First-principles data

* Ca₂O₃Zn (Immm, No. 71): DFT (LDA) electron effective mass 0.34 m0
* Ga₃Mg₅Sr₂ (Amm2, No. 38): DFT (r2SCAN) mean Mg–neighbor distance (4 nearest neighbors) 2.870 angstrom
* 3R-MoS2 (R3m), -1.6% biaxial strain in the (0001) plane: PBEsol+DMFT largest lasting magnetic moment of any d shell in the paramagnetic regime 0.000 μB, maximum instantaneous local moment of a d shell 1.723 μB
* NTi₂Zr₂ (P4/mmm, No. 123): PBEsol+DMFT largest lasting magnetic moment of any d shell in the paramagnetic regime 0.141 μB, maximum instantaneous local moment of a d shell 1.572 μB, quasiparticle mass renormalization 1.104
* Ta4NbMoC3 (P3m1): DFT (r2SCAN) (remark: doubtful: the k-mesh, or the interpolation on it, may be too coarse) DOS within ~0.2 eV of EF 0.316 states/eV per atom
* Ag₃As₂O₈Sc (C2/m, No. 12): LAK electron effective mass 0.40 m0
* O₄PbPt (I4₁md, No. 109): hybrid DFT (HSE06) calculated Eg^dir 2.112 eV
* CdIn4P4Se (R3m): DFT (r2SCAN) volume per atom 26.3 A^3/atom
* Ba₂O₇Ta₂ (Cmcm, No. 63), P = 20 GPa: DFT (PBEsol) calculated band gap Eg 2.11 eV
* N₂O₃Sc₄ (C2/m, No. 12): DFT (r2SCAN) E_form -2.92 eV atom⁻¹
* ordered In₀.₂Ga₀.₈P (R3m, No. 160), uniaxial strain ∥ [0001]: +1%: DFT (PBEsol) (remark: doubtful) ε(0) 13.2
* Ti3N2 (R-3c): optB86b-vdW DOS within ~0.2 eV of EF 0.431 states/eV per atom
* rock-salt BaTe (Fm-3m): DFT (r2SCAN) GH 17.98 GPa, Young's modulus (Voigt–Reuss–Hill average) 45.13 GPa, C11 72.97 GPa, C12 9.60 GPa, C44 12.07 GPa, ν_VRH 0.255
* Zr2MoC2N (P-3m1): LDA (VWN) calculated band gap Eg 0.00 eV
* MgTiIrIn (F-43m): B3LYP calculated band gap Eg 1.63 eV
* Co₂LaSn₂Zr (P3̄m1, No. 164): MACE-MPA-0 (machine-learned potential) E_form -0.51 eV atom⁻¹
* BaC₂Fe₂ (I4/mmm, No. 139), +3% biaxial strain parallel to (001), zero out-of-plane strain: hybrid DFT (HSE06) calculated band gap Eg 0.00 eV
* Te2Se (R3m): PET-MAD-S 1.6+D3(BJ) (machine-learned potential) volume per atom 30.6 A^3/atom
* Mo₈Ta (I4/mmm, No. 139), strained +0.75% in shear between [001] and [100]: EAM (force field) frequency of the lowest Γ-point optical mode (negative values denote imaginary frequencies) 112.5 cm-1
* Ta2TiMoSi4 (Pmm2): hybrid DFT (HSE06) E_form -0.34 eV atom⁻¹
* TiMo3S5Te3 (P3m1): r²SCAN+D3(BJ) E_form -0.82 eV atom⁻¹
* ordered SnGe₁.₅Si₀.₅N₄ (R3m, No. 160), uniaxial strain ∥ [0001]: +0.75%: DFT (PBEsol) volume per atom 10.8 A^3/atom
* magnesium tin nitride (I4̄2d, No. 122): PBEsol+D3(BJ) (remark: doubtful: it includes the strain energy of another functional's geometry) E_form -0.55 eV atom⁻¹
* InMgScY (F4̄3m, No. 216): DFT (PBEsol) incompressibility 61 GPa
* AgBaGe₂Mg (I4̄m2, No. 119): DFT (LDA) (remark: doubtful: it includes the strain energy of another functional's geometry) E_form -0.47 eV atom⁻¹
* Sr2AgAuO4 (C2/m), +0.5% biaxial strain in the (100) plane: hybrid DFT (HSE06) (remark: without LO-TO splitting) maximum zone-center phonon frequency (no LO-TO splitting) 566 cm-1
* CuLa₂LiZn₄ (Amm2, No. 38): vdW-DF-cx (remark: doubtful: it includes the strain energy of another functional's geometry) E_form -0.21 eV atom⁻¹
* VZn₃ (P6₃/mmc, No. 194): PBEsol+SOC magnetization M 0.22 μB per atom
* CoP (I41md): DFT (PBEsol) volume per atom 11.5 A^3/atom [experiment: CoP (Pnma): volume 11.66 Å³/atom (diffraction)]
* H₅K₂Sc (P4/mmm, No. 123), with the lattice vectors of K₂AlH₅: hybrid DFT (HSE06) calculated Eg^dir 3.336 eV
* ClI₂Rb₃ (Cmcm, No. 63): DFT (PBEsol) calculated band gap Eg 3.76 eV
* ZrNbN2 (P4/mmm): hybrid DFT (HSE06) (remark: doubtful: the cell and its end members may not have kept one structure) mixing energy relative to ZrN and NbN in the Fm3̄m structure 23.61 meV atom⁻¹